First-principles data

Q: What does DFT-PBEsol give for HfTiSiGe (space group Pm)?
A: The E_f is -0.76 eV atom⁻¹.

Task: estimate the DFT-PBE result for the (111) surface of Pd (space group Fm-3m) (6.7 Å film).
Answer: electron work function 5.27 eV
Experiment gives it a work function of 5.55 eV ((111) face).

Task: estimate the DFT-HSE06 result for the (001) surface of rock-salt SnSe (space group Fm-3m) (8.9 Å film) (remark: doubtful: the step to a band edge, which was taken from another method's bands, may not hold here).
Answer: IP 4.22 eV
In the lab, SnSe (orthorhombic (GeS-type, Pnma)) shows an ionisation energy of 4.92 eV ((100) face, XPS secondary cut-off).

Q: What does DFT-PBEsol give for CaAl2Si2 (space group P-3m1)?
A: The atomic volume is 20.6 Å^3/atom.
Experimentally, it has a volume of 21.11 Å³/atom (diffraction).

Task: estimate the HSEsol result for the RbSbF6(11-20) surface (space group R-3) (film thickness 11.6 Å).
Answer: IP 11.47 eV

Task: estimate the DFT-PBE result for Cd4HgS5 (space group I-4m2) (remark: doubtful).
Answer: total (electronic + ionic) dielectric constant 13.2

Task: estimate the DFT-PBEsol result for the (100) surface of KCdSb (space group P4/nmm) (4.8 Å film).
Answer: specific surface energy 0.36 J/m^2

Task: estimate the MACE-MPA-0+D3(BJ) (machine-learned potential) result for rutile (TiO2).
Answer: E_f -3.22 eV atom⁻¹
Experiment gives it a formation enthalpy of -945 kJ/mol, or -3.26 eV/atom (rutile, 298 K).

Task: estimate the DFT-PBE result for Cl substituting for S in InAlS3 (space group R-3) (1 in every 18 substituted) (remark: doubtful: the moment doesn't fit the electron count, so bands are partly filled on this k-mesh).
Answer: net spin magnetisation per cell 0.875 μB and highest spin moment of any atom 0.154 μB

Task: estimate the WC result for Al substituting for Sn (next to 5 S and 1 Se) in Sn2S3Se (space group Ima2) (1 in every 8 substituted) (remark: doubtful: it includes the strain energy of another functional's geometry).
Answer: substitution energy E_sub -0.74 eV

Q: What does DFT-PBEsol give for the CuAlTe2(110) surface (space group I-42d) (film thickness 8.5 Å)?
A: The IP is 5.05 eV.

Q: What does MACE-MPA-0 (machine-learned potential) give for MgCdSe2 (space group P3m1)?
A: The atomic volume is 28.7 Å^3/atom.

Task: estimate the DFT-PBEsol result for the (110) surface of MnCoSn2 (space group Fm-3m) (6.7 Å film) (remark: not the ground state).
Answer: electron work function 4.31 eV

Q: What does PBE+rVV10L give for the (110) surface of ScTaGa2As2 (space group F222) (8.8 Å film)?
A: The electron work function is 4.02 eV.

Task: estimate the rev-vdW-DF2 result for a sheet of GaCCl (space group P-3m1) (2 layers).
Answer: electron work function 6.11 eV

Q: What does DFT (LDA) give for Al substituting for Ge in orthorhombic NiGe (space group Pnma) (1 in every 16 substituted) (remark: doubtful: it includes the strain energy of another functional's geometry)?
A: The substitution energy E_sub is -0.52 eV.